First-principles data

According to DFT-PBE, AlGaP2 in P-4m2 has a volume of 21 Å³ per atom.

At the DFT-r2SCAN level, Co2PtSi4Ti in Pm shows an average DOS within approximately ±0.2 eV of the Fermi level of 0.457 states/eV per atom.

According to DFT-PBEsol, Ga2LaO6Y in R32 has a m_e* of 0.51 m_0.

According to DFT-PBEsol, a sheet of HfS2 (hafnium disulfide) (uniaxially strained by +4% along a shortest lattice vector, transverse dimensions unchanged) has a VBM depth below vacuum of 6.3 eV.

According to DFT-PBEsol, hawleyite (cadmium sulfide) has a calculated band gap of 1.0 eV. As measured, it has a band gap of 2.42 eV (sphalerite, 298 K).

According to DFT-PBE, a sheet of W2HfS3Se3 has a mean distance to the closest neighbouring atom of 2.498 Å, a distance between the outermost atomic planes of 3.451 Å, a unit-cell edge length a of 3.356 Å, a b of 17.51 Å and a mean distance between the hafnium site and the 6 closest atoms of 2.559 Å.

At the LDA (VWN) level, PdBr2 (palladium(II) bromide) in R-3m (constrained to the NiBr2 lattice) shows an average DOS within approximately ±0.2 eV of the Fermi level of 1.635 states/eV per atom and an average Fermi velocity of 2.406 10⁵ m/s.

At the DFT-PBEsol level, As3Cr2Hg4I3 in Pm (ε_biax = -1.5% in the (100) plane) shows a magnetization M of 0.7 Bohr magnetons per atom.

According to r2SCAN+rVV10, BrIPb in P3m1 (ε_biax = +1.6% in the (0001) plane) has a strain energy of 1.715 meV atom⁻¹ and a mean biaxial stress (tension positive) of 0.468 GPa.

At the PBE0@PBE level, Hf2Mg3O7 in Cmc21 (ε_biax = +3% in the (001) plane) shows a calculated band gap of 6.3 eV.

According to DFT-PBE, fcc gold (remark: doubtful) has a mean distance to the closest neighbouring atom of 2.938 Å and a mean distance between the gold site and the 12 closest atoms of 2.938 Å.

According to DFT-PBEsol, HgNi2Sn in P6mm has a formation enthalpy of -0.1 eV/atom.

According to DFT-PBEsol, Ga2Re in P63/mmc has a c-axis resistivity scaling figure of merit (ρ_0λ) of 20.43 10⁻¹⁶ Ω m².

At the DFT-PBEsol level, Si4Ti3Zr in P21/m (uniaxial strain ∥ [010]: +2.25%, transverse dimensions constant) shows a strain energy of 6.209 meV atom⁻¹ and a uniaxial stress (+ tensile, − compressive) of 5.765 GPa.

According to DFT-r2SCAN, Nd2CuO4 in I4/mmm (+1.5% biaxial strain in the (001) plane) has a volume of 13 Å³ per atom. In experiments on unstrained Nd2CuO4 (I4/mmm), the volume is 13.57 Å³/atom (293 K, diffraction).

According to DFT-PBE, AgC2ZnZr in I-4m2 (under an applied pressure of 3 GPa) has a volume of 19 Å³ per atom.

According to DFT-PBEsol, GeSiV6 in P-6m2 has an average DOS within approximately ±0.2 eV of the Fermi level of 1.217 states/eV per atom.

According to DFT-PBE, TbNiAu2Cu8 in P63/mmc has a formation enthalpy of -0.2 eV/atom.

At the PBE0@PBE level, Al2KNaTe4 in I422 (ε_[001] = +3%, uniaxial) shows a calculated band gap of 2.8 eV.

At the DFT-PBEsol level, a sheet of SeTeW (uniaxial ε = +0.5% along the shortest lattice translation) shows a strain energy of 0.278 meV atom⁻¹ and a uniaxial membrane stress (negative in compression) of 0.539 N/m.

According to GFN1-xTB (tight binding), MoS4W in R3m (ε_[1-100] = +3%, uniaxial) has a m_e* of 0.82 m_0.

According to DFT-r2SCAN, Sn2NO in R-3m has an average DOS within approximately ±0.2 eV of the Fermi level of 0.413 states/eV per atom and an average Fermi velocity of 6.863 10⁵ m/s.

According to MEAM (force field), Co9FeMn2 in P4/mmm (remark: without LO-TO splitting) has a highest-frequency Γ mode without LO–TO splitting of 275 cm⁻¹.

At the PBE+D3+SOC level, Al3AsP2 in Imm2 shows a calculated minimum direct band gap of 1.595 eV.